DFT-r2SCAN gives YPt₄Al₄ (P6₃/mmc) a total magnetic moment per atom of 0.00 μ_B/atom. DFT-r2SCAN gives Gd₆PtAg₂ (P-62m) a theoretical density of 9.08 g/cm³, a cohesive energy E_c of 4.36 eV/atom and a density of states at the Fermi level of 0.96 per eV per atom. r2SCAN+U+rVV10 predicts that MnB2O4 (I4122) has a computed energy band gap of 3.86 eV. DFT-r2SCAN gives LaCu2BS4 (I-42m) a volume of 17.4 A^3/atom. r2SCAN+rVV10 gives Tl₃AsSe₃ (thallium arsenic selenide) (R3m) a volume of 28.8 A^3/atom. Measurements on it find a volume of 28.50 Å³/atom (diffraction). PBEsol+DMFT at 600 K gives ErCrO3 (Pnma) (remark: 4f levels left out) a share of the density of states projected onto magnetic ions at the poorer edge of that gap of 78 %. r2SCAN+U predicts that Mn3GaO6 (Ia-3) has a computed minimum vertical gap between the valence and conduction bands of 1.29 eV. DFT-r2SCAN gives Ni4TeO8 (C2/m) a formation enthalpy of -1.03 eV/atom. r2SCAN+rVV10 gives Cs4I3F (I-4m2) a formation enthalpy of -2.05 eV/atom. DFT-r2SCAN predicts that ZrFe₂P₂ (I4/mmm) (nonmagnetic calculation) has a volume of 12.6 A^3/atom. HSEsol predicts that KTaBr₃Cl₃ (R3m) has a volume of 33.5 A^3/atom. DFT-r2SCAN gives Ir₂S₃ (iridium(III) sulfide) (R-3c) a theoretical density of 9.74 g/cm³ and a cohesive energy E_c of 5.13 eV/atom. Experimentally, Ir2S3 (Pbcn) has a cohesive energy of 5.06 eV per atom. Experimentally, Ir2S3 (orthorhombic, Pbcn) has a density of 10.2 g/cm³ (298 K). a Pourbaix diagram (r2SCAN+U, with tabulated energies of ions and oxides) predicts that Ba₆Ni₂O₉ (I4/m) (pH: 14) has a ΔG_pbx (pH 14, 1.23 V) of 0.51 eV/atom, a mole fraction of constituent elements other than O and H leached or evolved as gas at 1.23 V, pH 14 of 100 % and a volume of oxygen-bearing solid decomposition products relative to the original volume at 1.23 V and pH 14 of 0.0. DFT-r2SCAN predicts that the Heusler AgAuZn₂ (111) surface has an E_surf of 1.08 J m⁻². r2SCAN+rVV10 gives TiHCl (R-3m) a theoretical density of 3.59 g/cm³, an energy above the lowest-energy combination of other phases of 58 meV atom⁻¹, a cohesive energy E_c of 4.02 eV/atom and a density of states at the Fermi level of 0.42 per eV per atom. r2SCAN+rVV10 predicts that FeCrO₃ (R-3) has a formation enthalpy of -2.10 eV/atom. DFT-r2SCAN gives NaCr3O8 (C2/m) a maximum local magnetic moment of 2.24 μ_B, a saturation magnetic polarisation J_s of 0.00 T and a FM stabilisation energy against the most favourable competing order of -10 meV per magnetic atom. r2SCAN+rVV10 predicts that Cs₂PbCuCl₆ (I4/mmm) has a formation enthalpy of -1.65 eV/atom. r2SCAN+rVV10 gives AgCuS₂ (I-42d) a formation enthalpy of -0.08 eV/atom. r2SCAN+D3 gives TaTe₂ (tantalum ditelluride) (R-3m) a formation enthalpy of -0.39 eV/atom. DFT-r2SCAN gives Gd₂OsIn₈ (P4/mmm) a shear elastic modulus of 38.6 GPa and an E-modulus of 98 GPa. DFT-r2SCAN predicts that NaGaTeO₅ (P-1) has a formation enthalpy of -1.59 eV/atom. DFT-PBE predicts that K2PtCl4 (P4/mmm) has a volume of 30.9 A^3/atom. In experiments on it, the volume is 29.23 Å³/atom (diffraction). DFT-r2SCAN predicts that Mn₂FeIrAs₂ (P-4m2) has a formation enthalpy of -0.26 eV/atom.